Calculated properties

## RhPt3Zn4 in P4/mmm, tetragonal, under +4.5% shear between [100] and [001]
WC results
density of electronic states g(E) within roughly 0.2 eV on either side of the Fermi level: 0.220 states/eV per atom

## Sc3CuO in Pm-3m, cubic
PBEsol results
lowest ω_opt(Γ) (< 0 if imaginary): 118.2 cm-1

## Y4Ga2O in I4/mmm, tetragonal
HSE06 results
ΔHf: -1.30 eV/atom

## orthorhombic BaSi2 in Pnma, orthorhombic, biaxially strained by +1.6% in the (010) plane
SG4 results
calculated min. direct gap: 0.774 eV
expt.: BaSi2 (Pnma): smallest direct gap 1.39 eV (film, 500 nm, 295 K, direct absorption edge from photocurrent spectrum)

## Mg2Pd3Sb in P-3m1, trigonal, biaxially strained by -1.2% in the (0001) plane
HSE06 results
calculated Eg: 0.00 eV

## high-temperature hexagonal BaAl2O4, -0.75% [1-100] uniaxial strain
r2SCAN results
V/N: 14.8 Å3/atom
expt.: unstrained BaAl2O4 (P6322): volume 14.88 Å³/atom (diffraction)

## KRbLaYTe2S2 in P2/m, monoclinic
r²SCAN+rVV10 results
remark: doubtful: the cell and its end members may not have kept one structure
ΔE_mix vs. P2/m KRbLaYTe4 and P2/m KRbLaYS4: 45.48 meV per atom

## Lu2Ti2O7 in C2/m, monoclinic, -3% [001] uniaxial strain
PBEsol results
V/N: 13.9 Å3/atom

## Y3LiCu2 in P4/mmm, tetragonal
HSE06 results
density of electronic states g(E) within roughly 0.2 eV on either side of the Fermi level: 0.519 states/eV per atom
G_Hill: 27.36 GPa
polycrystalline Young's modulus (Hill): 68.82 GPa
C11: 92.53 GPa
C12: 30.62 GPa
C13: 32.64 GPa

## Ti4CoCuAl4 in Amm2, orthorhombic
AM05 results
calculated Eg: 0.00 eV

## Mo2IrSi3 in P4/mmm, tetragonal
LDA results
calculated Eg: 0.00 eV

## Sc3PdGa5 in P-62m, hexagonal
PET-OMat-S (machine-learned potential) results
V/N: 17.8 Å3/atom

## Ta3Pd2 in I4/mmm, tetragonal
BEEF-vdW results
V/N: 17.2 Å3/atom

## La3YO in Pm-3m, at 1.5 GPa
r2SCAN results
V/N: 27.3 Å3/atom

## YScInN3 in P2/m, monoclinic
PBEsol results
Debye temperature from elastic constants: 585.8 K

## Ag2Au2Sn in Cm
MACE-MPA-0 (machine-learned potential) results
V/N: 19.2 Å3/atom

## CsLi2F3 in I4/mmm, tetragonal
r²SCAN+D3(BJ)-ATM results
highest Γ-point phonon frequency of the simulation cell: 442.9 cm-1

## CsKS in P4_2/mmc, tetragonal
SG4 results
hole effective mass mh* harmonically averaged over directions: 1.856 m₀
G_Hill: 5.35 GPa
polycrystalline Young's modulus (Hill): 14.47 GPa
C11: 25.47 GPa
C12: 14.30 GPa

## Ti3TaIn2 in P4/mmm, at 2.5 GPa
LDA results
density of electronic states g(E) within roughly 0.2 eV on either side of the Fermi level: 0.721 states/eV per atom

## Zn2CdHgS3Se in Amm2, orthorhombic, biaxially strained by +1.5% in the (100) plane
PET-OMat-S (machine-learned potential) results
strain-induced change in total energy: 3.487 meV per atom
mean biaxial stress (tension positive): 1.510 GPa

## BaAl2SnO6 in R-3
DD-RSH-CAM results
calculated Eg: 7.31 eV

## YAgSe2 in C2/m, monoclinic, biaxially strained by -1% in the (010) plane
r2SCAN results
static dielectric constant κ: 13.4

## Mo3S5Se in Cm, monoclinic
r²SCAN+rVV10 results
density of electronic states g(E) within roughly 0.2 eV on either side of the Fermi level: 0.413 states/eV per atom

## Sc4In3N7 in Immm, orthorhombic
r²SCAN+D3(BJ)-ATM results
remark: doubtful: it includes the strain energy of another functional's geometry
ΔHf: -1.25 eV/atom